DFT results

crystal	space group	case	functional	remark	result	measured
GaAl4P3As2	Imm2	(100) surface, 7.9 Å film	GGA-PBE	-	mean nearest-neighbor separation 2.373 Å; slab thickness between the outermost nuclei 6.611 Å; min. internuclear distance 2.335 Å	-
WMoS4	-	freestanding sheet	SevenNet-l3i5 (machine-learned potential)	-	E_f -0.87 eV atom⁻¹	-
Ga3PAsSb	Imm2	-	PET-OMat-S+D3(BJ) (machine-learned potential)	-	modulus of rigidity (Hill average) 36.02 GPa; modulus of elasticity (Hill average) 90.82 GPa; Poisson's ratio (Voigt–Reuss–Hill average) 0.261; empirically estimated Vickers hardness 5.439 GPa; longitudinal sound velocity v_l (polycrystalline) 4.684 km/s; polycrystalline shear wave velocity 2.665 km/s	-
Zn5S3Se2	R3m	(11-20) surface, 5.8 Å film	GGA-PBEsol	-	calculated minimum direct band gap 2.410 eV	-
SrCa2F6 (110) surface	Immm	6.5 Å film	PBE+D3(BJ)	-	calculated VBM–CBM gap 6.46 eV	-
NbP2O7	Pa-3	niobium-site vanadium, 1 in 4	GGA-PBEsol	-	total magnetic moment per cell 2.12 Bohr magnetons	-
Pb2SeTe (001) surface	P-1	7.3 Å film	DFT-LDA	-	calculated VBM–CBM gap 0.28 eV	bulk PbSe0.5Te0.5 (alloy, Fm-3m): band gap 0.3 eV (300 K, optical gap)
Co8IrAg2Cu	Pm	-	GGA-PBEsol	-	net magnetization 1.10 Bohr magnetons per atom	-
SbPbAsO6	P312	-	MACE-MPA-0 (machine-learned potential)	-	volume 14.3 Å^3/atom	-
Ta8CoNi3	P422	-	PET-OMat-S (machine-learned potential)	-	compression modulus 206 GPa	-
Fe2PdPtNi4	Pmm2	-	GGA-PBEsol	-	volume 11.9 Å^3/atom	-
Sn4Se5S3	Cm	freestanding sheet, 2 layers	r2SCAN+D3(BJ)	doubtful	valence band maximum below the vacuum level 6.36 eV	-